purple plague (AuAl2) [Fm-3m] (-0.75% uniaxial strain along [001]) was studied in PET-OMat-S (machine-learned potential), where its energy difference ΔE with respect to the unstrained lattice equals -0.021 meV per atom and its uniaxial stress (tension positive) equals 0.032 GPa. PbSnO2Se [I4mm] was studied in PBEsol, where its cell parameter a equals 3.720 angstrom, its cell parameter along the c axis equals 12.63 angstrom, its ρ_calc equals 8.298 g/cc and its mean nearest-neighbour (NN) spacing equals 2.377 angstrom. Within LAK, ZrMoN2 [P-6m2] (remark: doubtful: it includes the strain energy of another functional's geometry) is found to have a ΔHf of -0.96 eV atom⁻¹. Ga2SbAs [P3m1] was studied in PBE+D3(BJ), where its cell volume per atom equals 25.9 Å3/atom. Within rVV10, orthorhombic AgF2 is found to have a cell volume per atom of 14.2 Å3/atom. As measured, it has a volume of 13.80 Å³/atom (diffraction). Within PBE+D3(BJ), AlBNP [P-6m2] (-0.75% biaxial strain in the (0001) plane) (remark: without LO-TO splitting) is found to have a maximum zone-center phonon frequency (no LO-TO splitting) of 1050 cm^-1. Within SevenNet-l3i5 (machine-learned potential), TaVSe5 [I4mm] (at 3 GPa) is found to have a cell volume per atom of 36.2 Å3/atom. MnPt4Ni3 [P4mm] was studied in PET-OMat-S (machine-learned potential), where its stiffness matrix element C44 equals 95.67 GPa, its Poisson's ratio (Hill) equals 0.312, its polycrystalline longitudinal sound velocity equals 4.245 km s⁻¹, its speed of sound (shear waves, polycrystal) equals 2.218 km s⁻¹ and its elastic Debye temperature θD equals 309.0 K. MgCd4ZnS6 [P3m1] was studied in PBEsol (remark: without LO-TO splitting), where its maximum zone-center phonon frequency (no LO-TO splitting) equals 374 cm^-1. Within PBEsol, Cu2FeSiTe4 [Fmm2] (-1.6% biaxial strain in the (001) plane) is found to have a distance from copper to the furthest atom in its first coordination sphere of 2.522 angstrom and a strain along the (001) plane normal of 1.921 %. Within r²SCAN, Cu4In3GaO8 [P2/m] (+3% uniaxial strain along [100]) (remark: doubtful) is found to have a hole effective mass (harmonic mean over directions) of 2.794 mₑ. SnMgSeTe [P3m1] was studied in r²SCAN, where its ΔHf equals -0.65 eV atom⁻¹.